DFT results

Crystal & Space group & System & Functional & Remark & Result & experiment \\
\hline
carlinite (Tl2S) & - & - & r²SCAN+rVV10 & - & V/N 29 Å³ per atom & volume 28.91 Å³/atom (diffraction) \\
KBaB5O9 & P2_1/c & - & r²SCANh & - & calculated bandgap 6.5 eV & - \\
Ba3Sr2Ti5O15 & C2/m & with r2SCAN cell and atomic positions & B3LYP & - & calculated bandgap 3.6 eV & Ba0.6Sr0.4TiO3 (alloy, Pm-3m): optical gap 3.1 eV (ceramic, UV-vis absorption) \\
GdRu2 & P6_3/mmc & - & optB88-vdW & - & E_f -0.3 eV/atom & formation enthalpy -65.1 kJ/mol (powder, direct synthesis calorimetry) \\
Na2CdSnS4 & C2 & - & OFR2 & - & V/N 26 Å³ per atom & - \\
antifluorite Mg2Ge & Fm-3m & - & r²SCAN+rVV10 & - & bulk modulus K 57 GPa & bulk modulus 54.6 GPa (Voigt average from measured stiffnesses) \\
Ba3V4O13 & C2/c & - & HSEsol & - & E_f -2.9 eV/atom & - \\
rock-salt SrS & - & - & r²SCAN+D3 & without LO-TO splitting & highest-frequency Γ mode without LO–TO splitting 191 1/cm & zone-centre TO phonon 194 cm⁻¹ (NaCl type) \\
Lu5Sn3 & P6_3/mcm & - & r²SCAN, corrected for spin-orbit coupling & - & E_f -0.7 eV/atom & - \\
K2B4O7 & P-1 & - & HSEsol & - & length of lattice vector a 6.455 Å; cell length b 9.581 Å; c lattice constant 10.345 Å; lattice angle α 89.30 °; crystallographic angle β 77.41 °; lattice angle γ 78.83 ° & - \\
TiMn2 Laves phase & - & - & HSE06+D3 & - & local spin moment on Ti 0.95 μ_B; local spin moment on Mn 3.83 μ_B & - \\
defect chalcopyrite HgGa2S4 & - & with r2SCAN cell and atomic positions & HISS & - & calculated smallest direct gap 3.12 eV & smallest direct gap 2.84 eV (thiogallate, 300 K, optical) \\